DFT results

PbSn4SeTe4 [I4mm] | PBE | lattice constant a: 4.518 Å | lattice constant c: 32.12 Å | density: 6.439 g/cm³ | mean distance to the nearest neighbour: 3.036 Å | shortest distance between two atoms: 2.870 Å
TiMoN2 [P3m1], substitutional oxygen impurity at the nitrogen site (site 2 of 4), with 6.25% oxygen | PBE | lattice constant a: 2.872 Å | lattice constant c: 11.14 Å | mean distance from the doped site to its 6 nearest neighbours: 2.218 Å | change in volume per atom: 0.208 %
α-LiAlO2 [R-3m], P substituting for O, under -0.75% of biaxial strain in the (0001) plane ({111} on the underlying cubic axes), 1 in 14 | PBEsol | lattice constant a: 2.782 Å | lattice constant c: 14.91 Å | mean distance from the doped site to its 6 nearest neighbours: 2.253 Å | change in volume per atom: 4.870 %
Nb3S4 [P63/m] | r2SCAN | lattice constant a: 9.628 Å | lattice constant c: 3.397 Å [experimental value: a = 9.581, c = 3.375 Å (hexagonal)]
Ga2S2Te [I41md], Zn substituting for Ga, 25% Zn | PBEsol | lattice constant a: 7.015 Å | lattice constant c: 10.27 Å | mean distance from the doped site to its 4 nearest neighbours: 2.407 Å | change in volume per atom: -0.796 %
Pt5AlP [P4/mmm] | PBEsol | lattice constant a: 3.901 Å | lattice constant c: 6.793 Å [experimental value: a = 3.896, c = 6.818 Å (tetragonal)]
Mg2Sc [P63/mmc] | r2SCAN | lattice constant a: 3.244 Å | lattice constant c: 15.59 Å
CrVO3 [R3c] | r2SCAN | lattice constant a: 4.961 Å | lattice constant c: 13.80 Å
ordered Ga0.5Al0.5As0.25P0.75 [Fmm2], substitutional tin impurity at the aluminum site, 1/8 substitution | PBEsol | lattice constant a: 7.815 Å | lattice constant b: 7.897 Å | lattice constant c: 10.99 Å | mean distance from the doped site to its 4 nearest neighbours: 2.560 Å | change in volume per atom: 1.525 %
GaY2N3 [P3m1], substitutional oxygen impurity at the nitrogen site (next to 4 Y), 1/12 substitution | PBEsol | lattice constant a: 3.573 Å | lattice constant c: 8.578 Å | mean distance from the doped site to its 4 nearest neighbours: 2.253 Å | change in volume per atom: 0.580 %
CuAu-I ordered In0.5Ga0.5As [P-4m2], substitutional silicon impurity at the arsenic site, 1/16 substitution | LDA | lattice constant a: 4.101 Å | lattice constant c: 5.852 Å | mean distance from the doped site to its 4 nearest neighbours: 2.454 Å | change in volume per atom: -0.390 %
ordered Ge0.25Si0.75O2 [C2/m], substitutional boron impurity at the silicon site (site 2 of 2), 1/9 substitution | LDA | lattice constant a: 8.523 Å | lattice constant b: 5.406 Å | lattice constant c: 4.238 Å | mean distance from the doped site to its 6 nearest neighbours: 1.913 Å | change in volume per atom: 0.779 %
SnSi2CGe2 [P3m1], substitutional antimony impurity at the germanium site (next to 3 Si and 1 Sn), 1/8 substitution | PBEsol | lattice constant a: 3.827 Å | lattice constant c: 9.400 Å | mean distance from the doped site to its 4 nearest neighbours: 2.608 Å | change in volume per atom: 2.081 %
InPbTe2 [R-3m] | PBE | lattice constant a: 4.511 Å | lattice constant c: 22.59 Å | density: 7.221 g/cm³ | mean distance to the nearest neighbour: 3.190 Å | shortest distance between two atoms: 3.166 Å
InAlSb2 [R3m], Cd substituting for In, 1 in 7 | PBEsol | lattice constant a: 4.461 Å | lattice constant c: 21.99 Å | mean distance from the doped site to its 4 nearest neighbours: 2.753 Å | change in volume per atom: -0.471 %
ilmenite NiTiO3 [R-3], Ga substituting for Ni, 1 in 8 | r2SCAN | lattice constant a: 5.024 Å | lattice constant c: 13.73 Å | mean distance from the doped site to its 6 nearest neighbours: 2.006 Å | change in volume per atom: 0.015 %
Ga4TeSeS2 [P3m1], Sb substituting for Se, 1 in 4 | PBE+D3(BJ) | lattice constant a: 3.785 Å | lattice constant c: 15.78 Å | mean distance from the doped site to its 3 nearest neighbours: 2.609 Å | change in volume per atom: 0.075 %
rock-salt ZrN [Fm-3m] | r2SCAN | lattice constant a: 4.588 Å | density: 7.238 g/cm³ | mean distance to the nearest neighbour: 2.294 Å | mean distance from Zr to its 6 nearest neighbours: 2.294 Å [experimental value: a = 4.575 Å, density 7.32 g/cm³ (theoretical density)]
CoAl [R-3m] | PBE | lattice constant a: 2.710 Å | lattice constant c: 24.50 Å | density: 5.495 g/cm³ | mean distance to the nearest neighbour: 2.471 Å | shortest distance between two atoms: 2.439 Å [experimental value: CoAl (B2, Pm-3m): density 6.14 g/cm³ (from lattice parameters)]
MoReS2Se2 [P1], substitutional arsenic impurity at the sulfur site (site 4 of 4), 1/8 substitution | PBE+D3(BJ) | lattice constant a: 3.184 Å | lattice constant b: 5.527 Å | lattice constant c: 12.86 Å | mean distance from the doped site to its 3 nearest neighbours: 2.555 Å | change in volume per atom: 0.341 %
TaMoS2Te2 [P-6m2] | rev-vdW-DF2 | lattice constant a: 3.318 Å | lattice constant c: 13.56 Å
ordered Mg0.5Hg0.25Zn0.25Te [C2] | PBE | lattice constant a: 9.134 Å | lattice constant b: 12.93 Å | lattice constant c: 6.459 Å | density: 5.079 g/cm³ | mean distance to the nearest neighbour: 2.745 Å | mean distance from Mg to its 4 nearest neighbours: 2.816 Å
ordered CdSe0.5Te0.5 [P-4m2] | PBE | lattice constant a: 4.525 Å | lattice constant c: 6.374 Å
ordered W0.5Mo0.5SSe [Pm] | r2SCAN+D3(BJ) | lattice constant a: 5.596 Å | lattice constant b: 3.233 Å | lattice constant c: 12.74 Å
MoSe2 [P63/mmc], -3% biaxial strain in the (0001) plane | PBE+D3(BJ) | lattice constant a: 3.180 Å | lattice constant c: 12.88 Å [experimental value: unstrained MoSe2 (2H, P63/mmc): a = 3.285, c = 12.921 Å (XRD)]
zircon-type BiVO4 | PBE | lattice constant a: 7.398 Å | lattice constant c: 6.473 Å [experimental value: a = 7.303, c = 6.458 Å (dreyerite, zircon type)]
cubic perovskite CsCaF3 [Pm-3m] | PBEsol | lattice constant a: 4.497 Å [experimental value: a = 4.522 Å (perovskite, cubic or pseudocubic perovskite cell)]
Ga5PAs4 [R3m] | PBEsol | lattice constant a: 3.972 Å | lattice constant c: 48.65 Å | density: 5.092 g/cm³ | mean distance to the nearest neighbour: 2.420 Å | shortest distance between two atoms: 2.358 Å
2H-AlN | PBE | lattice constant a: 3.136 Å | lattice constant c: 5.028 Å | density: 3.179 g/cm³ | mean distance to the nearest neighbour: 1.906 Å | mean distance from Al to its 4 nearest neighbours: 1.909 Å [experimental value: a = 3.112 Å (wurtzite, 300 K), density 3.26 g/cm³ (wurtzite, 300 K)]
ordered Mg0.2Hg0.8Te [I-4m2] | PBEsol | lattice constant a: 4.612 Å | lattice constant c: 32.30 Å | density: 7.078 g/cm³ | mean distance to the nearest neighbour: 2.811 Å | shortest distance between two atoms: 2.789 Å
GaAl3P2Sb2 [P-4m2], Sn substituting for P, 1 in 8 | PBE | lattice constant a: 4.163 Å | lattice constant c: 11.86 Å | mean distance from the doped site to its 4 nearest neighbours: 2.632 Å | change in volume per atom: 2.322 %
hexagonal diamond Si [P63/mmc] | PBEsol | lattice constant a: 3.826 Å | lattice constant c: 6.327 Å | density: 2.325 g/cm³ | mean distance to the nearest neighbour: 2.349 Å | shortest distance between two atoms other than H: 2.349 Å [experimental value: a = 3.8, c = 6.28 Å (δ-Si, α-La type, decompressed from β-Si); Si (cubic, Fd-3m): density 2.33 g/cm³ (298 K)]